First-principles data

compound & space group & system & functional & remark & result & experiment \\
\hline
trigonal SnHf2MoS8 & No. 156 & - & PBE+D3(BJ) & - & lattice parameter a 3.528 angstrom; cell parameter along the c axis 22.86 angstrom; ρ 5.582 g cm⁻³; mean nearest-neighbor separation 2.515 angstrom; smallest first-neighbour distance of tin 2.545 angstrom; maximum first-shell Sn–neighbour separation r_max 2.545 angstrom & - \\
TaNbAl6 & P4/mmm & -1% biaxial strain in the (001) plane & PBEsol & - & lattice parameter a 3.788 angstrom; cell parameter along the c axis 8.568 angstrom; ρ 5.886 g cm⁻³; mean nearest-neighbor separation 2.678 angstrom; smallest first-neighbour distance of aluminum 2.678 angstrom; maximum first-shell Al–neighbour separation r_max 2.863 angstrom & - \\
cubic Ta6Co8Zn15 & No. 225 & - & PBE & - & lattice parameter a 11.84 angstrom & - \\
hexagonal CrNb3S6 & No. 182 & ferromagnetic (0001) planes stacked antiferromagnetically & PBEsol & - & lattice parameter a 5.701 angstrom; cell parameter along the c axis 11.89 angstrom; ρ 5.190 g cm⁻³; mean nearest-neighbor separation 2.390 angstrom & CrNb3S6 (hexagonal Nb3CoS6 type, P6322): a = 5.741, c = 12.101 Å (powder x-ray diffraction) \\
hcp Pd & No. 194 & pressurized to 6 GPa & PBEsol & - & lattice parameter a 2.698 angstrom; cell parameter along the c axis 4.525 angstrom; ρ 12.38 g cm⁻³; mean nearest-neighbor separation 2.698 angstrom; mean distance d_avg of the 12 nearest atoms from the Pd site 2.723 angstrom & Pd (Fm-3m) at ambient pressure: density = 12 g/cm³ (at STP) \\
MoS2 & - & isolated sheet & PBE & - & lattice parameter a 3.183 angstrom; mean nearest-neighbor separation 2.413 angstrom; out-of-plane distance between the outermost atoms 3.127 angstrom & - \\
orthorhombic WMo2 & No. 69 & biaxially strained by +1.5% in the (001) plane & PBE & - & lattice parameter a 3.217 angstrom; b 4.549 angstrom; cell parameter along the c axis 13.29 angstrom; ρ 12.83 g cm⁻³; mean nearest-neighbor separation 2.735 angstrom; smallest first-neighbour distance of tungsten 2.739 angstrom & - \\
orthorhombic BaNiF4 & No. 36 & +1.5% uniaxial deformation along [100] & PBEsol & - & lattice parameter a 4.198 angstrom; b 14.32 angstrom; cell parameter along the c axis 5.703 angstrom; ρ 5.269 g cm⁻³; mean nearest-neighbor separation 2.084 angstrom; smallest first-neighbour distance of barium 2.608 angstrom & BaNiF4 (Cmc21): a = 4.159, b = 14.492, c = 5.808 Å (296 K, diffraction, on the paper's own axes) \\
tetragonal CsO2 & - & - & PBEsol & - & lattice parameter a 4.323 angstrom; cell parameter along the c axis 7.143 angstrom; ρ 4.102 g cm⁻³; mean nearest-neighbor separation 1.860 angstrom & a = 6.293 Å (tetragonal), density = 3.77 g/cm³ (292 K, pycnometry in toluene) \\
BeGeAs2 & R3m & - & LDA & - & lattice parameter a 3.792 angstrom; cell parameter along the c axis 18.48 angstrom; ρ 5.012 g cm⁻³; mean nearest-neighbor separation 2.276 angstrom & - \\
trigonal HfMoN2 & No. 164 & - & PBE & - & lattice parameter a 2.962 angstrom; cell parameter along the c axis 5.795 angstrom; ρ 11.41 g cm⁻³; mean nearest-neighbor separation 2.231 angstrom; smallest first-neighbour distance of hafnium 2.262 angstrom; maximum first-shell Hf–neighbour separation r_max 2.262 angstrom & - \\
monoclinic HfTi2C3 & No. 12 & -1% uniaxial deformation along [100] & PBE & - & lattice parameter a 10.32 angstrom; b 3.161 angstrom; cell parameter along the c axis 8.907 angstrom; ρ 7.814 g cm⁻³; mean nearest-neighbor separation 2.185 angstrom; smallest first-neighbour distance of titanium 2.146 angstrom & - \\
rhombohedral FeVO3 & No. 161 & - & r²SCAN & - & lattice parameter a 5.049 angstrom; cell parameter along the c axis 13.58 angstrom; ρ 5.143 g cm⁻³; mean nearest-neighbor separation 1.946 angstrom; smallest first-neighbour distance of iron 1.990 angstrom; maximum first-shell Fe–neighbour separation r_max 2.156 angstrom & - \\
tetragonal VFe3N & No. 123 & biaxially strained by -1.5% in the (110) plane & PBEsol & doubtful & lattice parameter a 3.655 angstrom; cell parameter along the c axis 3.775 angstrom; ρ 7.656 g cm⁻³; mean nearest-neighbor separation 1.984 angstrom; smallest first-neighbour distance of vanadium 1.888 angstrom; maximum first-shell V–neighbour separation r_max 1.888 angstrom & - \\
RhCoPt2 & C2/m & -1% uniaxial strain along [001] & PBEsol & - & lattice parameter a 8.920 angstrom; b 2.705 angstrom; cell parameter along the c axis 4.614 angstrom; ρ 16.75 g cm⁻³; mean nearest-neighbor separation 2.659 angstrom; smallest first-neighbour distance of platinum 2.654 angstrom & - \\
alpha-Ge3N4 & - & - & PBEsol & - & lattice parameter a 8.230 angstrom; cell parameter along the c axis 5.952 angstrom; ρ 5.212 g cm⁻³; mean nearest-neighbor separation 1.836 angstrom & a = 8.202, c = 5.941 Å (powder), density = 5.25 g/cm³ (α) \\
trigonal Ge2Ga2O5 & No. 164 & - & rVV10 & - & lattice parameter a 3.145 angstrom; cell parameter along the c axis 12.82 angstrom; ρ 5.514 g cm⁻³; mean nearest-neighbor separation 2.157 angstrom & - \\
monoclinic Cu2NCl & No. 5 & - & PBEsol & - & lattice parameter a 4.356 angstrom; b 4.357 angstrom; cell parameter along the c axis 5.975 angstrom; ρ 5.171 g cm⁻³; mean nearest-neighbor separation 2.029 angstrom; β angle of the conventional unit cell 90.72 ° & - \\
tetragonal PbBi2Te4 & No. 119 & - & PBEsol & - & lattice parameter a 6.263 angstrom; cell parameter along the c axis 12.49 angstrom; ρ 7.695 g cm⁻³; mean nearest-neighbor separation 3.102 angstrom; smallest first-neighbour distance of tellurium 3.071 angstrom; maximum first-shell Te–neighbour separation r_max 3.176 angstrom & PbBi2Te4 (trigonal, R-3m): density = 7.93 g/cm³ (X-ray density) \\
trigonal Ga2NP & No. 156 & biaxially strained by -1% in the (0001) plane & PBE & - & lattice parameter a 3.518 angstrom; cell parameter along the c axis 5.931 angstrom; ρ 4.817 g cm⁻³; mean nearest-neighbor separation 2.083 angstrom; smallest first-neighbour distance of gallium 1.978 angstrom; maximum first-shell Ga–neighbour separation r_max 2.382 angstrom & - \\
CsRbPb2Cl6 & P4/mmm & - & PBEsol & - & lattice parameter a 5.599 angstrom; cell parameter along the c axis 11.21 angstrom; ρ 3.996 g cm⁻³; mean nearest-neighbor separation 3.027 angstrom & - \\
rhombohedral Ag6AsPS6 & No. 146 & +2.4% uniaxial deformation along [0001] & r²SCAN & - & lattice parameter a 10.51 angstrom; cell parameter along the c axis 9.469 angstrom; ρ 5.201 g cm⁻³; mean nearest-neighbor separation 2.307 angstrom; smallest first-neighbour distance of arsenic 2.281 angstrom; maximum first-shell As–neighbour separation r_max 2.281 angstrom & - \\
hexagonal Ni4Bi3Sb & No. 187 & +1.5% uniaxial deformation along [1-100] & PBEsol & - & lattice parameter a 4.092 angstrom; cell parameter along the c axis 10.28 angstrom; ρ 11.06 g cm⁻³; mean nearest-neighbor separation 2.602 angstrom; smallest first-neighbour distance of antimony 2.646 angstrom; maximum first-shell Sb–neighbour separation r_max 2.663 angstrom & - \\
monoclinic GaAlO3 & No. 8 & biaxially strained by +2% in the (100) plane & PBEsol & - & lattice parameter a 11.83 angstrom; b 3.042 angstrom; cell parameter along the c axis 5.837 angstrom; ρ 4.729 g cm⁻³; mean nearest-neighbor separation 1.836 angstrom; smallest first-neighbour distance of gallium 1.832 angstrom & - \\